Computed values

C₁₈H₁₆Cl₂N₄Pd in P-1, at 1.5 GPa by EV93 -> calculated band gap 2.61 eV
Hf5C4N in Immm by GAM -> formation energy -0.52 eV atom⁻¹
stannite Cu₂HgSnS₄, under biaxial strain of -1% in the (001) plane by r²SCAN -> out-of-plane strain ε_⊥ for the (001) orientation 1.340 %
C2H3AuClN in P21/m, at 0.5 GPa by HSE06+D3 -> calculated direct gap E_g,dir 4.828 eV, direction-averaged hole mass m_h (harmonic mean) 3.168 m₀
Mg₂CdZnS₄ (magnesium cadmium zinc sulfide) in P3m1, under biaxial strain of +2.4% in the (0001) plane by GW (G0W0 from r2SCAN) -> calculated band gap 3.35 eV
B19 TiAu martensite, uniaxial [010] strain of +1.5% by EAM (force field) -> atomic volume 18.0 Å^3/atom [measured: unstrained TiAu (Pm-3m): volume = 17.23 Å³/atom (diffraction)]
Ga₄B₃As₇ in R3 by optB88-vdW -> calculated band gap 1.35 eV
PbMgSe₂ (lead magnesium selenide) in P4/mmm, P-1 ordering, 67% unlike pairs by GGA-PBEsol -> calculated band gap 0.00 eV
Sr₃PbTi₂O₉ (strontium lead titanium oxide) in P-3m1 by GGA-PBEsol -> extinction coefficient k at 193 nm 1.058
Li-Mg-Al compound Li₃MgAl₄ in P-4m2, with the lattice vectors of Li₃MgIn₄ by GGA-PBEsol -> DOS within ~0.2 eV of E_F 0.401 states/eV per atom
cinnabar-type mercury selenide in P3₂21 by HSE06+D3(BJ) -> photon energy at which the absorption coefficient reaches 10 μm⁻¹ 2.667 eV, reflectivity R(λ = 589 nm) 31.37 %, refractive index at a wavelength of 589 nm 3.541, extinction coefficient k at 589 nm 0.133, refractive index at a wavelength of 193 nm 1.232, extinction coefficient k at 193 nm 2.075 [measured: HgSe (F-43m): refractive index = 3.46 (at 589 nm)]
Cd₃AlGa₂Bi₃Te₃ in Cc by GGA-PBEsol -> calculated band gap 0.00 eV
Mg2SnSiAs4 in I-4, -2% biaxial strain in the (100) plane by BLYP+D3(BJ) -> electron effective mass 0.11 m₀
NTe in Cmcm, relaxed from P21/c by HSE -> DOS within ~0.4 eV of E_F 0.167 states/eV per atom
Ta-Nb-Pt compound Ta₃Nb₃Pt₂ in Pmm2 by GGA-PBEsol (remark: without LO-TO splitting) -> highest-frequency Γ mode without LO–TO splitting 266 cm⁻¹
YSc₂Sb₃ (yttrium scandium antimonide) in I4/mmm by PET-OMAD-S (machine-learned potential) (remark: without LO-TO splitting) -> highest-frequency Γ mode without LO–TO splitting 206 cm⁻¹
AlGa₅N₅As in P-6m2 by vdW-DF-C09 -> DOS within ~0.4 eV of E_F 0.119 states/eV per atom
BaLa₂O₂ (barium lanthanum oxide) in I4/mmm, under biaxial strain of +1% in the (110) plane by optPBE-vdW -> atomic volume 34.8 Å^3/atom
wurtzite CdSe in P63mc, +1.2% uniaxial strain along [1-100] by mBJ -> direction-averaged hole mass m_h (harmonic mean) 0.511 m₀ [measured: unstrained CdSe (P63mc): hole mass = 0.6 m_e (density-of-states)]
Hf-Zr-Mn compound Hf₄ZrMn₅ in P4/mmm by GGA-PBEsol (remark: doubtful: the cell isn't fully relaxed) -> formation energy -0.14 eV atom⁻¹
SrPtAs₂ (strontium platinum arsenide) in Cmcm by r²SCAN -> DOS within ~0.2 eV of E_F 0.299 states/eV per atom
Sn₃GeO₈ in Immm, under biaxial strain of -0.8% in the (001) plane by GGA-PBEsol -> photon energy at which the absorption coefficient reaches 10 μm⁻¹ 3.456 eV, reflectivity R(λ = 589 nm) 15.30 %, refractive index at a wavelength of 589 nm 2.276, extinction coefficient k at 589 nm 0.126, refractive index at a wavelength of 193 nm 2.389, extinction coefficient k at 193 nm 0.714
Nb₂MoIrO₈ (niobium molybdenum iridium oxide) in Imm2 by MS1 -> largest on-site spin moment 0.786 μB
Hf-Pt compound Hf₃Pt in Cmcm by r²SCAN -> DOS within ~0.2 eV of E_F 1.031 states/eV per atom, polycrystalline shear modulus in the Voigt-Reuss-Hill approximation 32.27 GPa, Young's modulus (Voigt–Reuss–Hill average) 89.47 GPa, Poisson's ratio (Voigt–Reuss–Hill average) 0.386, isotropic aggregate V_P 3.442 km s⁻¹, aggregate shear-wave velocity V_S 1.482 km s⁻¹